crystal; space group; case; measured; theory; remark; theoretical band-gap energy [eV]
PbZrBa₂O₆; P4/mmm; -0.5% (110) biaxial strain; -; HSE06@PBE; doubtful: the step to a band edge, which was taken from another method's bands, may not hold here; 2.72
NiO; R3̄m; (112̄0) plane strained biaxially by +2.4%, remaining dimensions unchanged; unstrained NiO (R-3m): band gap 4.0 eV (powder, O K-edge x-ray emission and absorption); WC; -; 0.77
BaHF; F4̄3m; -; -; GW (G₀W₀@PBE); -; 6.36
WTe₂; -; nanosheet; -; LAK; -; 1.10
Mg3Hg5S7Se; P3m1; -; -; HSE06@PBE; -; 0.82
ReWO₆; Pmma; +2% [100] uniaxial strain; -; DFT (PBEsol); -; 0.00
CaPb2; P63/mmc; -2% biaxial strain in the (0001) plane; -; r²SCAN+SOC; -; 0.00
Rh₃Cr; Pm3̄m; -; -; r2SCAN meta-GGA; -; 0.00
Cr3Se4; -; sheet, +1% uniaxial strain along a shortest lattice vector; -; DFT (PBEsol); -; 0.00
HgSnS₂; Pm; -; -; r²SCANh; -; 0.00
Ga₂GeSiO₇; Cm; -; -; PBE0@PBE; -; 5.65
Ba2HfZrO6; P4/mmm; -1.5% uniaxial strain along [110]; -; HSE06@PBE; -; 5.09
high-temperature Ru₂Ge₃; -; +1.5% (001) biaxial strain; unstrained Ru2Ge3 (tetragonal high-temperature phase, P-4c2): band gap 0.34 eV (high-temperature phase, gap derived from resistivity, resistivity vs temperature); DFT (PBE); -; 0.22
ordered CoGe₀.₂₅Si₀.₇₅; R3; shear strain of +3.6% between the [0001] and [112̄0] directions; -; WC; -; 0.00
cubic TiPbO₃; -; Pmmm prior to relaxation; -; LDA+U; -; 1.94
wurtzite CuCl; P6₃mc; +2% [11̄00] uniaxial strain; unstrained CuCl (γ): band gap 3.4 eV (direct); PW91; -; 0.58
Au₂Cs₂I₃Cl₃; Fmm2; -1.2% [001] uniaxial strain; -; HSE06@PBE; -; 1.10
AlCuAgCo; I4̄m2; +1% (001) biaxial strain; -; DFT (PBE); -; 0.00
Al₃InP₂As₂; Pmm2; pressurized to 1 GPa; -; BLYP; -; 1.36
ordered Ga₀.₁₂₅Al₀.₈₇₅As; P4̄m2; (001) plane strained biaxially by +3%, remaining dimensions unchanged; -; DFT (PBE); -; 0.97
NbVS₄; Pmma; -; -; HSE06 hybrid DFT; -; 0.00
Y₂Sc₅N₇; R3̄m; -; -; DFT-LDA; -; 0.00
GaIn₂N₃; I4̄m2; -; -; DFT (PBE); doubtful: so small a gap may close between the k-points; 0.09
ordered Mg₀.₅Zn₀.₅O; R3m; -; Mg0.5Zn0.5O (alloy, P63mc): band gap 4.5 eV (film); DFT (PBEsol); -; 1.56
rutile HfO₂; P4₂/mnm; -3% [100] uniaxial strain; HfO2 (phase not stated): band gap 6.0 eV (gate oxide); GW (G₀W₀@PBE); -; 5.86
Ga₆SbBi₅; Pmm2; -; -; DFT-LDA; -; 0.00
ordered Hf₀.₂₅Zr₀.₇₅O₂; Pmm2; +2.4% [001] uniaxial strain; -; HSE06@PBE; -; 6.26
quartz (SiO₂); P3₂21; +3% [0001] uniaxial strain, lateral dimensions fixed; unstrained SiO2 (quartz, P3121): band gap 9.0 eV (approximate); PBE0@PBE; -; 8.17
Sc2AgCuCl8; P-4; -; -; HSEsol; -; 3.91
ScTaO4; Cmmm; -; -; r²SCAN0; -; 5.21
ordered MoS₁.₂₅Se₀.₇₅; Pm; Pm ordering, 55% unlike pairs; -; GW (G₀W₀@PBEsol); -; 1.01
ZrAl₂BaO₆; P2₁/m; pressurized to 3 GPa; -; HSE06@PBE; -; 4.05